Simulation summary

r2SCAN run on RbKAuBi (Ama2, no. 40), Sn_Bi center, 1 in 8 finished: calculated largest gap near EF = 0.561 eV, calculated occupied-unoccupied gap = 0.236 eV
HISS run on ordered Si0.5Ge0.5 (P-4m2, no. 115) finished: calculated largest gap near EF = 1.194 eV, calculated occupied-unoccupied gap = 1.194 eV; vs experiment: Si0.5Ge0.5 (alloy, amorphous): optical gap = 1.45 eV (film, hydrogenated a-Si,Ge:H, about 50 at.% Ge, glow discharge, Tauc plot)
PBEsol run on CdZn5SSe5 (P3m1, no. 156) finished: calculated largest gap near EF = 1.185 eV, calculated occupied-unoccupied gap = 1.185 eV
HSE12s run on Li7AuN2 (Cmmm, no. 65), neutral V_Au center, 40-atom cell finished: calculated largest gap near EF = 0.827 eV, calculated occupied-unoccupied gap = 0.244 eV, total magnetization of the cell = 1 μ_B, largest on-site spin moment = 0.016 μ_B
PBEsol+U+SOC run on Mg6CdZnO8 (Cmmm), Cu substituting for Mg (site 2 of 2), 1 in 12 (remark: doubtful) finished: calculated largest gap near EF = 1.419 eV
HSE06 run on AgNCO (P2_1/m, no. 11), Ru_Ag center, 1 in 8 finished: calculated largest gap near EF = 2.264 eV, calculated occupied-unoccupied gap = 2.264 eV, total magnetization of the cell = 3 μ_B, largest on-site spin moment = 2.119 μ_B
HSE06 run on Cu2ZnSiS4 (Pc), In substituting for Si, 1 in 4 finished: calculated largest gap near EF = 2.693 eV, calculated occupied-unoccupied gap = 0.000 eV; vs experiment: undoped Cu2ZnSiS4 (orthorhombic, wurtzite-derived, Pmn21): band gap = 2.94 eV
LDA run on Hf2ZrGeO8 (I-42m, no. 121), neutral Hf_i center, 24-atom cell finished: calculated largest gap near EF = 1.020 eV, calculated occupied-unoccupied gap = 0.819 eV
DSH run on HCrO2 (Cc, no. 9) finished: calculated largest gap near EF = 6.215 eV, calculated occupied-unoccupied gap = 6.215 eV, largest on-site spin moment = 2.646 μ_B; vs experiment: HCrO2 (phase not stated): optical gap = 3.0 eV (n-type inner layer of passive film on Cr, pH 8.5 buffer, photocurrent spectroscopy)
PBE0 run on Pb6S3Se2Te (P-3m1, no. 164) finished: calculated largest gap near EF = 1.420 eV, calculated occupied-unoccupied gap = 1.420 eV
HISS run on MoSSe, freestanding sheet finished: calculated largest gap near EF = 2.093 eV, calculated occupied-unoccupied gap = 2.093 eV
HSE12 run on elemental phosphorus (Amm2, no. 38), neutral V_P center (site 4 of 4), 24-atom cell (remark: doubtful) finished: calculated largest gap near EF = 0.826 eV; vs experiment: undoped P (black phosphorus, Cmce): band gap = 0.31 eV (single crystal, literature experiment)